compound	space group	case	functional	remark	result	lab value
Hf2TaVC4	I4/mmm	-	hybrid DFT (HSE06)	doubtful: it includes the strain energy of another functional's geometry	formation energy -0.75 eV per atom	-
tetragonal diplatinum silicide	-	+2% [001] uniaxial strain, lateral dimensions fixed	MACE-MPA-0 (machine-learned potential)	doubtful	energy relative to the unstrained cell 4.340 meV/atom; uniaxial stress, positive in tension 4.220 GPa	-
chalcopyrite copper gallium disulfide	No. 122	-	hybrid DFT (HSE06)	without LO-TO splitting	highest zone-center phonon 364 cm⁻¹	highest zone-centre phonon = 372 cm⁻¹ (chalcopyrite, Raman spectroscopy)
Cs2 F6 Li1 Mo1	No. 225	-	DFT (r2SCAN)	-	volume 16.1 Å³ per atom	-
scandium vanadate (ScVO4)	No. 63	-	DFT-PBEsol	-	theoretical smallest direct gap 2.998 eV	ScVO4 (I41/amd): optical gap = 3.49 eV (77 K, lowest band of the luminescence excitation spectrum)
ordered GeS1.25Te0.75	No. 156	-	DFT (LDA)	-	density of states within about 0.4 eV of the Fermi level 0.383 states/eV per atom	-
ordered Ga0.5Al0.5Te0.5S0.5	No. 156	under biaxial strain of -2.4% in the (0001) plane	HSE06+D3(BJ)	-	theoretical smallest direct gap 1.602 eV	-
Fe1 Ni1 P1	No. 189	under +3.6% shear between [11-20] and [0001]	DFT-PBEsol	-	density of states within about 0.2 eV of the Fermi level 0.622 states/eV per atom; spin polarisation near the Fermi level -69.92 %; largest spin moment on one atom 1.300 μB; energy relative to the unstrained cell 5.366 meV/atom; shear stress 4.508 GPa	-
Ru1 V2	No. 12	-	mBEEF	-	theoretical band gap 0.00 eV	-
In2 N7 Sc3 Y2	No. 160	under biaxial strain of -4.5% in the (0001) plane	PET-OMat-S (machine-learned potential)	without LO-TO splitting	highest zone-center phonon 644 cm⁻¹	-
strontium orthoplumbate (Sr2PbO4)	No. 11	-	DFT-PBEsol	without LO-TO splitting	highest zone-center phonon 631 cm⁻¹	-
Al3 La2 Zn1	No. 166	-	DFT (LDA)	-	density of states within about 0.2 eV of the Fermi level 0.504 states/eV per atom; shear modulus (Hill average) 45.07 GPa; Young's modulus (Hill average) 112.1 GPa; elastic constant C11 136.6 GPa; elastic constant C12 36.31 GPa; elastic constant C13 44.87 GPa	-
ordered Cu2ZrSe1.5S1.5	No. 8	-4.5% (001) biaxial strain, out-of-plane dimension fixed	PET-MAD-S 1.6 (machine-learned potential)	-	lowest optical phonon at the zone centre (negative if imaginary) 25.31 cm⁻¹	-
ordered Ga1.5Al0.5AsBi	No. 156	-	DFT (r2SCAN)	-	lowest optical phonon at the zone centre (negative if imaginary) 26.96 cm⁻¹	-
Pb2 S1 Sn1 Te2	No. 44	-	PBE0	-	theoretical band gap 1.13 eV	-
Ag2 Be1 Sn1 Te4	No. 121	-	r2SCAN+rVV10	-	density of states within about 0.2 eV of the Fermi level 0.102 states/eV per atom	-
B1 In3 N2 P2	No. 115	under biaxial strain of +0.75% in the (001) plane	DFT (r2SCAN)	-	volume 16.9 Å³ per atom	-
aluminum arsenide (AlAs)	-	under biaxial strain of +0.75% in the (110) plane	TM	-	volume 22.8 Å³ per atom	unstrained AlAs (F-43m): volume = 22.67 Å³/atom (diffraction)
ordered AgBSe0.5Te1.5	No. 5	under biaxial strain of +3% in the (001) plane	PET-OMat-S (machine-learned potential)	-	volume 23.9 Å³ per atom	-
Ca3 Ga1 O1	No. 221	under biaxial strain of -0.8% in the (001) plane	HSEsol	-	theoretical band gap 0.00 eV	-
Cu1 Hf2 Pd1	No. 123	-	LDA+SOC	-	density of states within about 0.2 eV of the Fermi level 0.913 states/eV per atom; mean Fermi velocity 3.238 10⁵ m/s	-
C2 Hf1 Si1	No. 26	-3.6% (001) biaxial strain, out-of-plane dimension fixed	AM05	-	theoretical band gap 0.00 eV	-
VPd7	I4/mmm	-	hybrid DFT (HSE06)	-	elastic constant C33 248.0 GPa; elastic constant C44 93.51 GPa; Poisson's ratio (Hill average) 0.331; longitudinal speed of sound in a polycrystal 4.991 km/s; transverse speed of sound in a polycrystal 2.511 km/s; elastic Debye temperature 343.3 K	-
BaPd2Au	R-3m	-	PET-OMAD-S (machine-learned potential)	-	shear modulus (Hill average) 22.86 GPa; Young's modulus (Hill average) 60.28 GPa; elastic constant C11 147.6 GPa; elastic constant C12 50.77 GPa; elastic constant C13 10.61 GPa; elastic constant C33 88.41 GPa	-
ordered Mg0.5Zn0.5O	No. 164	under uniaxial strain of +1% in the [0001] direction	DFT (LDA)	-	energy relative to the unstrained cell 0.867 meV/atom; uniaxial stress, positive in tension 3.030 GPa	-
ordered ZnSe0.5S0.5	No. 115	-	DFT (r2SCAN)	-	energy of mixing from ZnS and ZnSe in the F-43m structure 10.47 meV/atom	-
In2O3	P63/mmc	at 4 GPa	DFT (LDA)	-	volume 12.7 Å³ per atom	In2O3 (R-3c) at ambient pressure: volume = 12.61 Å³/atom (diffraction)
yttrium sesquiselenide (Y2Se3)	No. 15	-	GAM	doubtful	hole mass (harmonic mean over directions) 0.484 m_e	-
lithia (Li2O)	No. 225	under uniaxial strain of +3% in the [111] direction	DFT-PBEsol	-	lowest optical phonon at the zone centre (negative if imaginary) 398.2 cm⁻¹; lattice thermal conductivity across the c axis at 300 K 17.97 W/(m K); lattice thermal conductivity along the c axis at 300 K 15.28 W/(m K); mean lattice thermal conductivity at 300 K with a single isotope of each element 17.51 W/(m K)	-
Ga1 Zr5	No. 123	-	DFT (LDA)	-	volume 20.4 Å³ per atom	-
CdI2-type silicon disulfide	-	-	PET-OMAD-S+D3(BJ) (machine-learned potential)	-	lowest optical phonon at the zone centre (negative if imaginary) 255.6 cm⁻¹	-
niobium indium carbide MAX phase	-	-	TPSS	-	density of states within about 0.2 eV of the Fermi level 0.454 states/eV per atom	-